First-principles data

| formula | space group | system | method | remark | result | expt. |
|---|---|---|---|---|---|---|
| MgLa2Ge2 | P4/mbm, #127 | -3% [110] uniaxial strain, lateral dimensions fixed | PBEsol | - | mean distance to the nearest neighbour 2.822 Å; shortest distance from La to its first shell of neighbours 3.044 Å; longest distance from La to its first shell of neighbours 3.884 Å | - |
| hexagonal Rb3Sb | P6_3/mmc, #194 | - | PBE0@PBE | - | calculated band gap 1.28 eV | Rb3Sb (cubic): band gap = 1.0 eV (p-type) |
| AgZnN | P6_3/mmc, #194 | - | r²SCAN | - | volume 13.5 Å³ per atom | - |
| Hf2TiVO8 | P2/m, #10 | - | SevenNet-0 (machine-learned potential) | - | bulk modulus 218 GPa | - |
| Pd3AuCu4 | Pmm2, #25 | uniaxial strain ε = -3% along [001] | PBEsol | - | energy relative to the unstrained cell 7.219 meV/atom | - |
| PtBi2 | P-3m1, #164 | starting from the P-3m1 structure | PET-MAD-S 1.6 (machine-learned potential) | - | energy of formation -0.21 eV per atom | - |
| Suzuki phase Na6CdCl8 | - | - | PET-OMAD-S (machine-learned potential) | - | energy of formation -1.70 eV per atom | - |
| Pd5GaAs | P4/mmm, #123 | uniaxial strain ε = +0.5% along [110] | PBEsol | - | volume 15.1 Å³ per atom | - |
| ZrGeSi2O8 | C2/m, #12 | pressure: 2 GPa | MS2 | - | mean electron mass 0.92 electron masses | - |
| Fe3Pt2Ni5 | C2/m, #12 | ε_biax = +1.5% in the (001) plane | PBE | - | lattice constant a 8.657 Å; lattice constant b 2.673 Å; lattice constant c 10.94 Å; density 11.35 g/cm³; mean distance to the nearest neighbour 2.525 Å; shortest distance from Fe to its first shell of neighbours 2.453 Å | - |
| NbCl5 | I4/m, #87 | - | PET-MAD-S 1.6 (machine-learned potential) | doubtful: it includes the strain energy of another functional's geometry | energy of formation -1.41 eV per atom | NbCl5 (C2/m): formation enthalpy = -797.7 kJ/mol (at 298 K) |
| Na4MgTe2Cl2 | I4/mmm | - | HSE06 | doubtful: the step to a band edge, which was taken from another method's bands, may not hold here | calculated smallest direct gap 2.118 eV | - |
| ScGe2SbTe5 | P3m1, #156 | - | r2SCAN0 | - | calculated smallest direct gap 1.246 eV | - |
| Zn2SSe | P-4m2 | - | HSE06 | - | calculated band gap 2.85 eV | - |
| Cd3SSeTe | I4mm | - | PBE | - | calculated band gap 0.00 eV | - |
| Fe2Mn | I4/mmm, #139 | -4.5% [110] uniaxial strain, lateral dimensions fixed | PBEsol | doubtful | density of states within about 0.2 eV of the Fermi level 1.252 states/eV per atom; mean Fermi velocity 3.231 10⁵ m/s; spin polarisation near the Fermi level -12.23 %; largest spin moment on one atom 1.240 μB; energy relative to the unstrained cell 24.99 meV/atom; uniaxial stress, positive in tension -17.29 GPa | - |
| Ag5In3Sb4 | Pmm2, #25 | (001)-plane biaxial strain: +1.6%, cell clamped out of plane | revPBE | - | density of states within about 0.4 eV of the Fermi level 0.376 states/eV per atom | - |
| Ta3NbO10 | Pm | at 20 GPa | HSE06@PBE | - | calculated band gap 4.09 eV | - |
| FeI2 | - | 2D form, biaxial in-plane strain ε = +2% | HSE06 | not the ground state | net moment 1.33 μB per atom | - |
| SnGe2Sb2Te6 | R3m, #160 | - | r2SCAN+rVV10 | - | lattice constant a 4.257 Å; lattice constant c 64.56 Å; density 6.260 g/cm³; mean distance to the nearest neighbour 2.940 Å | - |
| Re4S5Se3 | Pm | -1.5% biaxial strain in the (001) plane | PBE+D3(BJ) | - | density of states within about 0.4 eV of the Fermi level 0.278 states/eV per atom; energy relative to the unstrained cell 6.115 meV/atom; mean in-plane stress, positive in tension -3.680 GPa | - |
| Pb2HfSnO6 | P4/mmm | - | PBE | without LO-TO splitting | top optical phonon 713 cm⁻¹ | - |
| NaKNb2O6 | R3 | - | PBEsol | - | density 4.542 g/cm³; mean distance to the nearest neighbour 2.050 Å; lattice constant a 5.613 Å; lattice constant c 13.82 Å; mean distance from the K site to its 6 nearest neighbours 2.742 Å | K0.5Na0.5NbO3 (alloy, Amm2): density = 4.46 g/cm³ (hot-pressed, dense ceramic) |
| cubic perovskite CsHgF3 | - | (001)-plane biaxial strain: +2%, cell clamped out of plane | PET-MAD-S 1.6 (machine-learned potential) | - | energy relative to the unstrained cell 5.915 meV/atom; mean in-plane stress, positive in tension 2.319 GPa | - |
| h-BN | P6_3/mmc, #194 | (0001)-plane biaxial strain: +2%, cell clamped out of plane | GFN1-xTB (tight binding) | - | energy relative to the unstrained cell 23.42 meV/atom; mean in-plane stress, positive in tension 19.43 GPa | - |
| zinc-blende GaAs | F-43m | -2.4% biaxial strain in the (001) plane, other dimensions held | PET-OMat-S (machine-learned potential) | without LO-TO splitting | top optical phonon 269 cm⁻¹ | unstrained GaAs (F-43m): highest zone-centre phonon = 268.2 cm⁻¹ (far-infrared ellipsometry) |
| GeSi7 | Cm | +3.6% biaxial strain in the (001) plane | PBEsol | - | energy relative to the unstrained cell 28.55 meV/atom; mean in-plane stress, positive in tension 5.930 GPa | - |
| LiMgP | P4/nmm, #129 | - | PET-OMat-S (machine-learned potential) | - | shear modulus (Hill average) 45.65 GPa; Young's modulus (Hill average) 108.9 GPa; elastic constant C11 137.0 GPa; elastic constant C12 13.80 GPa; elastic constant C13 30.30 GPa; elastic constant C33 109.9 GPa | - |
| CoNiGeSi | Pmm2, #25 | ε_biax = +1.2% in the (010) plane | WC | - | density of states within about 0.2 eV of the Fermi level 0.561 states/eV per atom; mean Fermi velocity 2.967 10⁵ m/s | - |
| NaSbTe2 | R-3m, #166 | - | LDA | - | mean electron mass 0.13 electron masses | - |
| Fe3Ni2 | C2/m, #12 | - | EAM (force field) | - | volume 11.1 Å³ per atom | - |
| Pb2TiTaO6 | Pmm2, #25 | pressure: 1.5 GPa | PBEsol | - | density of states within about 0.2 eV of the Fermi level 0.305 states/eV per atom; spin polarisation near the Fermi level 23.68 %; largest spin moment on one atom 0.476 μB | - |